DFT results

| Formula | Space group | System | Method | Remark | Result | measured |
|---|---|---|---|---|---|---|
| monoclinic zinc metasilicate pyroxene | - | O 1s core level, reference: IrO2, in space group 136 | r2SCAN | - | binding energy E_B (E_VBM = 0) 529.20 eV; XPS binding energy shift -0.80 eV; initial-state shift -3.39 eV; screening contribution to the core-level shift 2.60 eV | - |
| Cd2Br3F | C2/m | - | r²SCAN+rVV10 | - | average vibrational frequency of the cadmium atoms 104 cm^-1; average vibrational frequency of the bromine atoms 109 cm^-1; average vibrational frequency of the fluorine atoms 246 cm^-1 | - |
| TlGdS2 | R-3m | - | r²SCAN+rVV10 | - | specific heat at constant volume at 298 K 0.223 J g⁻¹ K⁻¹ | - |
| Na4NpO5 | I4/m | at 600 K | r2SCAN | - | median heat-carrier MFP 16 nm; v_median of heat-carrying phonons 2.8 km s⁻¹; median relaxation time τ of the heat carriers 5.0 ps | - |
| MnTe2 (manganese ditelluride) | Pnnm | - | r2SCAN | - | cell volume per atom 28.5 Å³ per atom | MnTe2 (Pa-3): volume 27.89 Å³/atom (diffraction) |
| SrCu2GeS4 | P3221 | at 300 K | r2SCAN | - | phonon thermal conductivity (κ_ph) 1.7 W/m-K; isotope-pure lattice thermal conductivity (LTC) 1.7 W/m-K; lattice thermal conductivity at a grain size of 100 nm 1.2 W/m-K; thermal diffusivity α (lattice only) 0.95 mm²/s; C_V 1.83 MJ/(m³ K); mode-heat-capacity-weighted average anharmonic linewidth as a percentage of frequency 4.3 | - |
| VFeRuAl | F-43m | at 300 K | r2SCAN | - | frequency at 50% cumulative lattice thermal conductivity for 100 nm grains 159 cm^-1; frequency at 90% cumulative lattice thermal conductivity for 100 nm grains 287 cm^-1 | - |
| KNdTe4 | P4/nbm | - | r²SCAN+rVV10 and r²SCAN | - | effective longitudinal optical phonon frequency 18 meV | - |
| Mo3Te2Se4 | P3m1 | - | r²SCAN+rVV10 | - | upper bound to the double-well depth of the polar distortion 38.5 meV atom⁻¹; excess energy of the non-polar reference phase over the polar crystal 38.5 meV atom⁻¹ | - |
| MnHfO3 | R-3 | at 300 K | r²SCAN+U | - | lattice contribution to the thermal conductivity along a within one grain of size 100 nm 4.0 W/m-K; intragranular κ_lat along the b axis (grain size 100 nm) 4.0 W/m-K; κ_L ∥ c (within one 100 nm grain) 3.2 W/m-K | - |
| cubic K2PtBr6 | Fm-3m | electrons | r²SCAN with spin–orbit coupling | The undoped crystal's own electrons and holes change the coefficient by 10 μV/K or more up to 10¹⁸ per cm³ at 900 K, and the second set's often at heavier doping and lower temperature too. Those values hang on the gap, and on giving electrons and holes the same relaxation time. r2SCAN usually makes a gap too narrow. HSE06 gives these bands a gap of 1.94 eV | thermoelectric power (TEP) at 900 K with doping of 1e+18 per cubic centimetre -620 μV K⁻¹; thermoelectric power (TEP) at 900 K with doping of 1e+19 per cubic centimetre -436 μV K⁻¹; thermoelectric power (TEP) at 900 K with doping of 1e+20 per cubic centimetre -243 μV K⁻¹; thermoelectric power (TEP) at 900 K with doping of 1e+21 per cubic centimetre -81 μV K⁻¹ | - |
| K2NiAs2 | Cmcm | - | r²SCAN with spin–orbit coupling | The undoped crystal's own electrons and holes change the coefficient by 10 μV/K or more up to 10¹⁸ per cm³ at 300 K, up to 10²⁰ at 600 K and up to 10²⁰ at 900 K, and the second set's often at heavier doping and lower temperature too. Those values, of which some even have their sign reversed, hang on the gap, and on giving electrons and holes the same relaxation time. r2SCAN usually makes a gap too narrow. HSE06 gives these bands a gap of 1.41 eV | equilibrium electron-hole pair density of the undoped crystal at 300 K 1.6e+17 per cm³; equilibrium electron-hole pair density of the undoped crystal at 600 K 1.2e+19 per cm³; equilibrium electron-hole pair density of the undoped crystal at 900 K 6.4e+19 per cm³ | - |
| TiP2 | Pnma | - | r2SCAN | - | formation enthalpy -0.88 eV/atom | - |
| RbBrF6 (rubidium hexafluoridobromate(V)) | R-3m | n-type conduction | HSE06 with spin–orbit coupling | The electrons are so heavy that they may hop rather than move in bands, which the calculation assumes | thermoelectric power (TEP) at 300 K with doping of 1e+18 per cubic centimetre -773 μV K⁻¹; thermoelectric power (TEP) at 300 K with doping of 1e+19 per cubic centimetre -575 μV K⁻¹; thermoelectric power (TEP) at 300 K with doping of 1e+20 per cubic centimetre -376 μV K⁻¹; thermoelectric power (TEP) at 300 K with doping of 1e+21 per cubic centimetre -179 μV K⁻¹ | - |
| Ca3P3N7 | P2/c | p-type transport | HSE06 with spin–orbit coupling | - | thermoelectric power (TEP) at 900 K with doping of 1e+18 per cubic centimetre 756 μV K⁻¹; thermoelectric power (TEP) at 900 K with doping of 1e+19 per cubic centimetre 558 μV K⁻¹; thermoelectric power (TEP) at 900 K with doping of 1e+20 per cubic centimetre 359 μV K⁻¹; thermoelectric power (TEP) at 900 K with doping of 1e+21 per cubic centimetre 163 μV K⁻¹ | - |
| Mg2SiO4 (dimagnesium silicate) | Fd-3m | at 600 K | r2SCAN | - | ω at 50% κ_ph accumulation 148 cm^-1; ω at 90% κ_ph accumulation 353 cm^-1 | - |
| Ta2O5 (tantalum(V) oxide) | Pmmn | p-type transport | r²SCAN with spin–orbit coupling | - | thermoelectric power (TEP) at 300 K with doping of 1e+18 per cubic centimetre 667 μV K⁻¹; thermoelectric power (TEP) at 300 K with doping of 1e+19 per cubic centimetre 469 μV K⁻¹; thermoelectric power (TEP) at 300 K with doping of 1e+20 per cubic centimetre 271 μV K⁻¹; thermoelectric power (TEP) at 300 K with doping of 1e+21 per cubic centimetre 101 μV K⁻¹ | - |
| C10H16O10Zn | P-1 | n-type conduction | r²SCAN with spin–orbit coupling | - | maximum power factor per unit relaxation time (PF/τ) at 300 K 8.4 ×10¹⁰ W/(m K² s); maximum power factor per unit relaxation time (PF/τ) at 600 K 13 ×10¹⁰ W/(m K² s); maximum power factor per unit relaxation time (PF/τ) at 900 K 15 ×10¹⁰ W/(m K² s) | - |
| Sr5Sn2As6 | Pbam | - | r²SCAN+rVV10 | without LO-TO splitting | maximum zone-center phonon frequency (no LO-TO splitting) 228 cm^-1 | - |
| epsilon-titanium(II) oxide | - | - | r²SCAN+U | - | vibrational free energy at 50 K 71 meV atom⁻¹; vibrational free energy at 100 K 71 meV atom⁻¹; vibrational free energy at 200 K 66 meV atom⁻¹; vibrational free energy at 298 K 53 meV atom⁻¹; vibrational free energy at 600 K -19 meV atom⁻¹; vibrational free energy at 1000 K -170 meV atom⁻¹ | - |
| MnAlSi | Pnma | - | r2SCAN | - | Mn root mean square displacement (1D RMSD) at 0 K 0.035 Å; Al root mean square displacement (1D RMSD) at 0 K 0.045 Å; Si root mean square displacement (1D RMSD) at 0 K 0.046 Å | - |
| ordered Sn0.5Ge0.5Te | Pm | - | r²SCAN+rVV10 | without LO-TO splitting | maximum zone-center phonon frequency (no LO-TO splitting) 138 cm^-1 | - |
| LuCu2O4 | C2/c | at 600 K | r2SCAN | - | lattice contribution to the thermal conductivity along a within one grain of size 100 nm 4.3 W/m-K; intragranular κ_lat along the b axis (grain size 100 nm) 4.8 W/m-K; κ_L ∥ c (within one 100 nm grain) 4.3 W/m-K | - |
| Hg2Mn3O8 | C2/m | - | r²SCAN+U | - | specific heat at constant volume at 298 K 0.350 J g⁻¹ K⁻¹ | - |
| Ba2ScAlS5 | Cmc21 | - | r²SCAN+rVV10 | - | √⟨u_a²⟩ of Al at 298 K 0.090 Å; rms vibrational amplitude of Al in the b direction at 298 K 0.098 Å; rms displacement of Al along c at 298 K 0.106 Å; √⟨u_a²⟩ of S at 298 K 0.093 Å; rms vibrational amplitude of S in the b direction at 298 K 0.102 Å; rms displacement of S along c at 298 K 0.104 Å | - |
| Li3Sc3ZrSe8 | R-3m | - | r2SCAN | - | phonon cut-off frequency ν_max 325 cm^-1; highest longitudinal-optic mode frequency at the Brillouin zone centre 325 cm^-1; phonon band center 162 cm^-1; Debye temperature from the mean lattice vibrational frequency 310 K; largest phonon DOS gap 0 cm^-1; zero-point energy (ZPE) 30.1 meV atom⁻¹ | - |
| Nb2Co2InSb | I-42d | - | r2SCAN | signs depend on the cell's orientation | electronic term of the EO tensor element r63 0.68 pm/V; electronic term of the EO tensor element r41 0.68 pm/V | - |
| Zn4B6O13 | I-43m | - | r2SCAN | - | average vibrational frequency of the zinc atoms 194 cm^-1; average vibrational frequency of the boron atoms 853 cm^-1; average vibrational frequency of the oxygen atoms 590 cm^-1 | - |
| Ca4SnS5 | I4 | holes | HSE06 with spin–orbit coupling | - | thermoelectric power (TEP) at 300 K with doping of 1e+18 per cubic centimetre 605 μV K⁻¹; thermoelectric power (TEP) at 300 K with doping of 1e+19 per cubic centimetre 407 μV K⁻¹; thermoelectric power (TEP) at 300 K with doping of 1e+20 per cubic centimetre 208 μV K⁻¹; thermoelectric power (TEP) at 300 K with doping of 1e+21 per cubic centimetre 22 μV K⁻¹ | - |
| AgInHfS4 | Imma | n-type conduction | r²SCAN with spin–orbit coupling | The undoped crystal's own electrons and holes change the coefficient by 10 μV/K or more up to 10¹⁸ per cm³ at 900 K, and the second set's often at heavier doping and lower temperature too. Those values hang on the gap, and on giving electrons and holes the same relaxation time. r2SCAN usually makes a gap too narrow. HSE06 gives these bands a gap of 1.55 eV | thermoelectric power (TEP) at 600 K with doping of 1e+18 per cubic centimetre -470 μV K⁻¹; thermoelectric power (TEP) at 600 K with doping of 1e+19 per cubic centimetre -277 μV K⁻¹; thermoelectric power (TEP) at 600 K with doping of 1e+20 per cubic centimetre -120 μV K⁻¹; thermoelectric power (TEP) at 600 K with doping of 1e+21 per cubic centimetre -75 μV K⁻¹ | - |
| Zn2Sc2O5 | R3m | - | r2SCAN | - | Raman shift of the strongest line 377 cm^-1; percentage contribution of the strongest mode to the total integrated Raman intensity 25; Raman efficiency dS/dΩ of the most intense line 43 ×10⁻⁹ per cm per sr; total Raman scattering efficiency 170 ×10⁻⁹ per cm per sr; Tr(ε_∞)/3 4.10 | - |
| RuAsTe | P21/c | - | r²SCAN with spin–orbit coupling | The undoped crystal's own electrons and holes change the coefficient by 10 μV/K or more up to 10¹⁹ per cm³ at 900 K, and the second set's often at heavier doping and lower temperature too. Those values hang on the gap, and on giving electrons and holes the same relaxation time. r2SCAN usually makes a gap too narrow. HSE06 gives these bands a gap of 1.60 eV | intrinsic thermopower at 600 K with a scattering rate proportional to the density of states -357 μV K⁻¹; intrinsic thermopower at 900 K with a scattering rate proportional to the density of states -351 μV K⁻¹ | - |